Calculated properties

[r2SCAN] tin dioxide [No. 152], (0001) slab, 8.5 Å thick film: IP = 7.7 eV [measured: SnO2 (rutile, P42/mnm): ionisation energy 8.5 eV]